Simulation summary

crystal	symmetry	system	functional	remark	result	observed
Ti4AuAsC2	P-6m2	-	PBEsol	-	c33 296.6 GPa; c44 73.76 GPa; Poisson's ratio (Voigt–Reuss–Hill average) 0.374; polycrystalline longitudinal sound velocity 5.615 km s⁻¹; polycrystalline transverse sound velocity 2.517 km s⁻¹; Debye temperature (elastic) 357.5 K	-
MnGaGe	P4/nmm	+2.25% shear deformation between [110] and [001]	WC	-	electronic DOS in a window of about ±0.2 eV centered on the Fermi energy 0.517 states/eV per atom; spin polarization near the Fermi level 16.59 %; largest on-site spin moment 2.286 Bohr magnetons	unstrained MnGaGe (Cu2Sb type, P4/nmm): ordered moment 1.66 μB (for Mn, M(I) site)
SrPt3Ga2	P6/mmm	-	HSE06	-	bulk modulus K 137 GPa	-
AuZn2Ge	P63/mmc	-	SevenNet-l3i5 (machine-learned potential)	-	cell volume per atom 17.8 Å³ per atom	-
Sc2LaNi	P4mm	-	PET-OMat-S (machine-learned potential)	-	c44 10.35 GPa; Poisson's ratio (Voigt–Reuss–Hill average) 0.379; polycrystalline longitudinal sound velocity 3.697 km s⁻¹; polycrystalline transverse sound velocity 1.633 km s⁻¹; Debye temperature (elastic) 191.8 K	-
KYTe2	R3m	-	r²SCAN	-	lattice constant a 4.469 angstrom; cell parameter along the c axis 25.02 angstrom; density 4.411 g/cm3; ⟨dNN⟩ 3.210 angstrom	-
TaMo6	R-3m	under biaxial strain of +2% in the (0001) plane, other dimensions fixed	r²SCAN	without LO-TO splitting	highest phonon wavenumber at q = 0 (without LO–TO splitting) 225 cm-1	-
CsCu4S3	P4/mmm	-	PBEsol	-	calculated electronic band gap 0.00 eV	-
Ca5NbO6	C2/m	+2.4% strain along [100], no Poisson relaxation	PBEsol	without LO-TO splitting	highest phonon wavenumber at q = 0 (without LO–TO splitting) 421 cm-1	-
La4PtIn3	Pmm2	-	HSE12s	-	cell volume per atom 31.1 Å³ per atom	-
LaGeN2F	Cmcm	-2.4% uniaxial deformation along [100]	PBEsol	-	ΔE vs. the undeformed cell 3.265 meV/atom; uniaxial tensile stress (negative in compression) -2.874 GPa	-
ZrNi6Al	P4/mmm	-	r²SCAN	-	bulk resistivity at room temperature 18.0 μΩ cm	-
CoInO4	P21/c	-	r²SCAN	-	density 6.216 g/cm3; ⟨dNN⟩ 1.874 angstrom; lattice constant a 5.434 angstrom; b-axis lattice constant 4.687 angstrom; cell parameter along the c axis 5.251 angstrom; interaxial angle β in the conventional cell 108.2 deg	-
RbNaZn2P2	P-3m1	-	r²SCAN	-	cell volume per atom 22.9 Å³ per atom	-
AlB2N3	P3m1	(11-20) plane strained biaxially by -1%	PBEsol	-	min. optical phonon freq. at Γ (imag. as negative) 231.8 cm-1; isotropic average of the lattice thermal conductivity tensor at 300 K 128.6 W/(m K); basal-plane (⊥ c) lattice thermal conductivity at T = 300 K 148.2 W/(m K); c-axis κ_lat at 300 K 89.19 W/(m K); lattice thermal conductivity (κxx + κyy + κzz)/3 at 300 K with one isotope per element 138.2 W/(m K)	-
Ag3AuSe2	R-3c	-	ωB97X	-	calculated electronic band gap 5.28 eV	Ag3AuSe2 (I4132): band gap 0.9 eV (powder, diffuse reflectance)
HfZr2Ti3Nb3Ga3	Cmm2	-	rVV10	doubtful: it includes the strain energy of another functional's geometry	ΔH_mix relative to HfTiNbGa (P4mm) and ZrTiNbGa (P4mm) 0.286 meV/atom	-
K2HgSnSe4	I-42m	(001) plane strained biaxially by +3%	r²SCAN	-	cell volume per atom 30.6 Å³ per atom	unstrained K2HgSnSe4 (I-42m): volume 28.27 Å³/atom (diffraction)
Ba2IrZnO6	Fm-3m	at 3 GPa	HSE06	not the ground state	lattice constant a 8.031 angstrom; density 8.056 g/cm3; ⟨dNN⟩ 2.119 angstrom; minimum first-shell coordination distance d_min of Ir 1.916 angstrom; maximum distance from Ir to its first-shell neighbors 1.916 angstrom; ΔV/V -2.053 %	-
ScNbO4	F-43m	fixed AlNbO4 cell	PBEsol	-	min. optical phonon freq. at Γ (imag. as negative) -251.9 cm-1; orientationally averaged electronic relative permittivity εr,∞ 2.600; direction-averaged n(0) 1.613; linear birefringence (e-ray index minus o-ray index) 0.000	-
Mg2SeTe	P4/mmm	-	PBEsol	without LO-TO splitting	highest phonon wavenumber at q = 0 (without LO–TO splitting) 244 cm-1	-
RbAg3Te2	P-3m1	-	rMS-RPBEl	-	CBM effective mass 0.52 m₀	-
ScLu2AlO6	C2/m	-	MACE-MPA-0+D3(BJ) (machine-learned potential)	-	Voigt–Reuss–Hill shear modulus 45.71 GPa; Young's modulus (Voigt–Reuss–Hill average) 126.3 GPa; Poisson's ratio (Voigt–Reuss–Hill average) 0.381; polycrystalline longitudinal sound velocity 5.530 km s⁻¹; polycrystalline transverse sound velocity 2.423 km s⁻¹; Debye temperature (elastic) 365.8 K	-
CdIn2SiO6	R-3	-	HSE06	doubtful: it includes the strain energy of another functional's geometry	formation energy from the elements -1.74 eV per atom	-
In4NP2As	Cm	-	N12	-	cell volume per atom 22.9 Å³ per atom	-
Ni2AgAl3	Cmmm	-	r²SCAN	-	min. optical phonon freq. at Γ (imag. as negative) 69.56 cm-1	-
ScOBr	C2/m	-	r2SCAN+D3(BJ)-ATM	-	formation energy from the elements -3.15 eV per atom	-
Hf3S4Te2	C2/m	-	HSE06+D3(BJ)	-	electronic DOS in a window of about ±0.2 eV centered on the Fermi energy 0.074 states/eV per atom	-
cubic diamond (C)	-	-	HSE06	-	calculated electronic band gap 5.38 eV	band gap 5.3 eV (diamond, 0 K)
Sr2TeBr2	R-3m	-	GLLB-SC	-	reciprocal of the direction-averaged inverse hole effective mass 0.845 m₀	-
Ti4RhCu3	P4mm	-	revTPSS	-	calculated electronic band gap 0.00 eV	-
Zn3Mg3Se5Te	P3m1	-	GW (G0W0@r2SCAN)	-	calculated electronic band gap 2.13 eV	-